## trigonal BiInCsH (space group #156), -1% isotropic strain within the (0001) plane
HSE06 results
R(589 nm): 24.78 %
refractive index at a wavelength of 589 nm: 2.898
k (589 nm): 0.467
refractive index at a wavelength of 193 nm: 1.212
k (193 nm): 1.738

## B2 LaMg (space group #221)
LDA results
density of states N(E) averaged over approximately EF ± 0.2 eV: 0.944 states/eV per atom
mean magnitude of the group velocity on the Fermi surface: 3.986 10⁵ m/s
G_Hill: 21.30 GPa
polycrystalline Young's modulus (Hill): 54.19 GPa
single-crystal elastic constant C11: 50.03 GPa
single-crystal elastic constant C12: 34.35 GPa

## monoclinic C14H14Cl2N2O4Pt (space group #15), under 6 GPa
HSE06+D3 results
D_calc: 2.786 g cm⁻³
mean nearest-neighbour distance: 1.226 Å
d_min(N–first shell): 1.335 Å
largest N–ligand distance in the first coordination shell: 1.337 Å
volumetric change: -20.19 %

## hexagonal WC (space group P-6m2), +3% uniaxial strain along [11-20]
PET-OMat-S (machine-learned potential) results
V/N: 10.8 Å³/atom
measured: unstrained WC (P-6m2): volume = 10.32 Å³/atom (diffraction)

## hexagonal ZnSnTe2 (space group #186)
rev-vdW-DF2 results
enthalpy of formation: -0.23 eV per atom

## trigonal CrMo2TiN4 (space group #156)
r2SCAN results
density of states N(E) averaged over approximately EF ± 0.2 eV: 0.458 states/eV per atom

## trigonal TiLiTl2Cl6 (space group #164), at the lattice parameters of K2LiTiCl6
HSE06 results
calculated band gap: 2.55 eV

## HfFeBC (space group P4/nmm), +1.5% biaxial strain in the (001) plane
r2SCAN+SOC results
remark: not the ground state
net magnetization: 0.33 Bohr magnetons per atom

## orthorhombic SnZnSCl2 (space group #63), -0.8% [001] uniaxial strain
r2SCAN+rVV10 results
largest Sn–ligand distance in the first coordination shell: 2.835 Å
average lateral strain: 0.307 %

## L12 SnNi3, +2.4% [001] uniaxial strain
LDA results
mean magnitude of the group velocity on the Fermi surface: 1.468 10⁵ m/s

## monoclinic AlAgMgSe3 (space group #8)
HSE06 results
calculated band gap: 1.85 eV

## tetragonal RhIrMnTa (space group #119)
PBEsol results
enthalpy of formation: -0.42 eV per atom

## LaPt2P (space group Cmmm)
MACE-MPA-0 (machine-learned potential) results
remark: without LO-TO splitting
highest optical phonon frequency at Γ: 377 cm⁻¹

## hexagonal AuTi4C2As (space group #187)
r2SCAN results
unit-cell parameter a: 3.137 Å
lattice parameter c: 12.78 Å
D_calc: 7.435 g cm⁻³
mean nearest-neighbour distance: 2.291 Å

## monoclinic Y8ON (space group #5), +3% biaxial strain parallel to (010), zero out-of-plane strain
MS1 results
density of states N(E) averaged over approximately EF ± 0.2 eV: 1.483 states/eV per atom

## tetragonal USiS (space group #129), +0.8% isotropic strain within the (001) plane
PBEsol results
V/N: 18.2 Å³/atom
measured: unstrained USiS (P4/nmm): volume = 19.59 Å³/atom (diffraction)